TiBr₂ (P3̄m1); B3LYP (remark: it relaxed far from the starting structure; in its own antiferromagnetic order); magnetization M 0.0 Bohr magnetons per atom
MnGeP2 (I-42d); HSEsol (remark: in its own antiferromagnetic order); magnetization M 0.0 Bohr magnetons per atom
GaNb₄S₈ (F4̄3m); HSEsol; magnetization M 0.0 Bohr magnetons per atom
rhombohedral CrBr₃; r2SCAN+U+rVV10; magnetization M 0.8 Bohr magnetons per atom; vs experimental value: saturation moment per atom = 0.75 μB (extrapolated to 0 K)
Gd(NO3)(OH)2 (P21); PBE0 (remark: in its own antiferromagnetic order); magnetization M 0.0 Bohr magnetons per atom
half-Heusler MnPtSn (F4̄3m); PBE+D3; magnetization M 1.2 Bohr magnetons per atom; vs experimental value: net moment = 1.14 μB/atom
HfRh3 (Pm-3m); DFT-LDA; magnetization M 0.0 Bohr magnetons per atom
Ni₂Mo₃O₈ (P6₃mc); PBE+U; magnetization M 0.0 Bohr magnetons per atom
β-MnS (F4̄3m); LAK (remark: in its own antiferromagnetic order); magnetization M 0.0 Bohr magnetons per atom
zircon-type YbVO₄; LAK; magnetization M 0.2 Bohr magnetons per atom
WTe₂ (Pmn2₁); vdW-DF2; magnetization M 0.0 Bohr magnetons per atom
TmNi2B2C (I4/mmm); r2SCAN+D3 (remark: 4f moments left out); magnetization M 0.0 Bohr magnetons per atom
VMoO₅ (P4/n); optB86b-vdW (remark: in its own antiferromagnetic order); magnetization M 0.0 Bohr magnetons per atom
hcp Sc (P6₃/mmc); SCAN; magnetization M 0.7 Bohr magnetons per atom
NaCeP2Se6 (P21/c); r2SCAN+rVV10; magnetization M 0.1 Bohr magnetons per atom
Cr₅Ge₃ (I4/mcm); HSE06 hybrid DFT (remark: in its own antiferromagnetic order); magnetization M 0.0 Bohr magnetons per atom
CrS (C2/c); SCAN (remark: in its own antiferromagnetic order); magnetization M 0.0 Bohr magnetons per atom
Ba₂GdInTe₅ (Cmc2₁); revPBE (remark: in its own antiferromagnetic order); magnetization M 0.0 Bohr magnetons per atom
Ba₂EuSbO₆ (Fm3̄m); PBE0 (remark: in its own antiferromagnetic order); magnetization M 0.0 Bohr magnetons per atom
NaCl-type GdAs; r2SCAN meta-GGA (remark: in its own antiferromagnetic order); magnetization M 0.0 Bohr magnetons per atom
LaVI5O16 (P21/c); vdW-DF2; magnetization M 0.0 Bohr magnetons per atom
C15 YFe₂; HSE06+D3; magnetization M 1.3 Bohr magnetons per atom; vs experimental value: saturation moment per atom = 0.967 μB (cubic, magnetization)
Cr₂₃C₆ (Fm3̄m); optB88-vdW; magnetization M 0.0 Bohr magnetons per atom
Fe₂MnGa (Fm3̄m); vdW-DF-cx (remark: in its own antiferromagnetic order); magnetization M 0.0 Bohr magnetons per atom
hexagonal Fe₂P; HSE06 hybrid DFT (remark: in its own antiferromagnetic order); magnetization M 0.0 Bohr magnetons per atom; vs experimental value: saturation moment per atom = 0.98 μB (single crystal, 4.2 K, magnetization along the principal axes)
rock-salt VO; MS2 (remark: in its own antiferromagnetic order); magnetization M 0.0 Bohr magnetons per atom
layered perovskite Sr₂RuO₄ (I4/mmm); r2SCAN+D3; magnetization M 0.3 Bohr magnetons per atom
TaMn₂ (P6₃/mmc); vdW-DF-cx (remark: in its own antiferromagnetic order); magnetization M 0.0 Bohr magnetons per atom
MgCr2O4 (Cmcm); MS2 (remark: in its own antiferromagnetic order); magnetization M 0.0 Bohr magnetons per atom
spinel CdCr₂S₄; revPBE+D3 (remark: D3 may have made this false); magnetization M 0.9 Bohr magnetons per atom; vs experimental value: saturation moment per atom = 0.86 μB (spinel)
BaCuB2O5 (C2); DFT-LDA (remark: in its own antiferromagnetic order); magnetization M 0.0 Bohr magnetons per atom
Heusler Ru₂MnGe; optB88-vdW (remark: in its own antiferromagnetic order); magnetization M 0.0 Bohr magnetons per atom